First-principles data

DFT (PBE) run on hcp Hf (space group P63/mmc) finished: volume = 22.6 Å³ per atom [measured: volume = 22.38 Å³/atom (diffraction)]
GFN1-xTB (tight binding) run on IrCo2NiSi8 (space group R3m) finished: volume = 14.6 Å³ per atom
DFT (PBE) run on CdZn3S4 (space group Cm), at 12 GPa finished: mean electron mass = 0.19 electron masses
TASK run on WMo3Te8 (space group Pmm2), +1.6% biaxial strain in the (010) plane finished: hole mass (harmonic mean over directions) = 1.103 m_e
DFT (PBEsol) run on GeSi3C3Sn (space group R3m), +1% uniaxial strain along [1-100] finished: volume = 13.9 Å³ per atom
SevenNet-0 (machine-learned potential) run on W2TaSi6 (space group Fmmm) (remark: without LO-TO splitting) finished: top optical phonon = 344 cm⁻¹
HSEsol run on HgMg3S3Te (space group Cm) finished: theoretical smallest direct gap = 1.772 eV
rev-vdW-DF2 run on AlBN2 (space group Pmm2) finished: lattice constant a = 5.595 Å, lattice constant b = 5.720 Å, lattice constant c = 4.931 Å, density = 2.770 g/cm³, mean distance to the nearest neighbour = 1.572 Å
PBE+D3(BJ) run on GeSSe (space group P3m1) finished: bulk modulus = 39 GPa
DFT (PBE) run on Na3CuCl4 (space group P-43m) finished: static permittivity = 4.6
DFT (PBE) run on TaWC2 (space group P4/mmm) finished: density of states within about 0.2 eV of the Fermi level = 0.397 states/eV per atom, mean Fermi velocity = 8.359 10⁵ m/s
PBE+D3(BJ) run on In4GaAs2Sb3 (space group Cm) finished: theoretical band gap = 0.00 eV
DFT (PBEsol) run on tetragonal barium titanate, -4.5% uniaxial strain along [001] finished: theoretical smallest direct gap = 2.106 eV [measured: unstrained BaTiO3 (P4mm): smallest direct gap = 3.05 eV (298 K, optical absorption)]
r2SCAN meta-GGA run on Sb2Ge3O9, 2D sheet, +1.5% uniaxial strain in its plane, at right angles to a shortest lattice vector, other dimensions held finished: ionization potential = 6.70 eV
r²SCAN+D3(BJ) run on TiPtSSe3 (space group P3m1), on the lattice of SnPtSSe3 finished: mean distance to the nearest neighbour = 2.520 Å, mean distance from the Ti site to its 6 nearest neighbours = 2.549 Å
PBE0@PBE run on MgZnO2 (space group R-3m), -1.5% biaxial strain in the (0001) plane finished: theoretical band gap = 5.29 eV [measured: Mg0.5Zn0.5O (alloy): band gap = 4.5 eV (film)]
GW (G₀W₀@PBE) run on GaAl2Sb3 (space group P3m1), +2.4% uniaxial strain along [0001] finished: theoretical smallest direct gap = 0.791 eV
DFT (PBEsol) run on TaNb3N4 (space group Imm2), -1.2% biaxial strain in the (001) plane finished: theoretical band gap = 0.00 eV
DFT (PBE) run on Hf3ZrO8 (space group P-43m) finished: mean electron mass = 1.04 electron masses
DFT (PBEsol) run on Ge3Si3N8 (space group R3), -1.2% uniaxial strain along [0001] finished: lattice constant a = 9.396 Å, lattice constant c = 5.687 Å, density = 4.745 g/cm³, mean distance to the nearest neighbour = 1.762 Å, shortest distance from Ge to its first shell of neighbours = 1.811 Å, longest distance from Ge to its first shell of neighbours = 1.851 Å
DFT (PBE) run on GeSi2O6 (space group C2), +1.6% biaxial strain in the (100) plane, other dimensions held (remark: doubtful) finished: hole mass (harmonic mean over directions) = 3.502 m_e
GFN1-xTB (tight binding) run on PbGeSi14 (space group P-4m2) finished: elastic constant C44 = 48.25 GPa, Poisson's ratio (Hill average) = 0.283, longitudinal speed of sound in a polycrystal = 6.471 km/s, transverse speed of sound in a polycrystal = 3.562 km/s, elastic Debye temperature = 414.7 K
DFT (PBEsol) run on Cd2GeSiO6 (space group R3), +0.8% uniaxial strain along [0001] finished: static permittivity = 13.4
DFT (PBEsol) run on Zr2P2ClBr, 2D sheet, +1% biaxial strain in its plane (remark: doubtful) finished: ionization potential = 4.25 eV
DFT (PBEsol) run on BaCu2S2 (space group I4/mmm) finished: lattice constant a = 3.840 Å, lattice constant c = 12.41 Å, density = 5.965 g/cm³, mean distance to the nearest neighbour = 2.534 Å, shortest distance from S to its first shell of neighbours = 2.364 Å, longest distance from S to its first shell of neighbours = 2.364 Å [measured: a = 3.91 Å]
DFT (PBEsol) run on HfZr3N4 (space group P-6m2), -1.5% biaxial strain in the (0001) plane finished: energy relative to the unstrained cell = 10.47 meV/atom, mean in-plane stress, positive in tension = -9.307 GPa
SevenNet-l3i5 (machine-learned potential) run on Zr10AlSi6Sn (space group P-31m) finished: energy of formation = -0.68 eV per atom
r2SCAN meta-GGA run on Pt3GeSi (space group Cmcm), -2% biaxial strain in the (001) plane finished: volume = 15.3 Å³ per atom
rev-vdW-DF2 run on Mg2CdSn5Se8 (space group Pm), +1.6% biaxial strain in the (001) plane finished: energy relative to the unstrained cell = 1.786 meV/atom, mean in-plane stress, positive in tension = 0.670 GPa
AM05 run on MnPS3 (manganese phosphorus trisulfide) (space group C2/m), +2% biaxial strain in the (001) plane finished: largest spin moment on one atom = 4.243 μB [measured: unstrained MnPS3 (monoclinic layered, antiferromagnetic, C2/m): ordered moment = 4.43 μB (for Mn, neutron powder diffraction)]
PBE+D3 run on Zn3SeTe2 (space group P3m1) finished: elastic constant C13 = 32.89 GPa, elastic constant C33 = 87.74 GPa, elastic constant C44 = 21.68 GPa
mBJ run on BiAlO3 (space group I4/mcm) finished: mean electron mass = 0.28 electron masses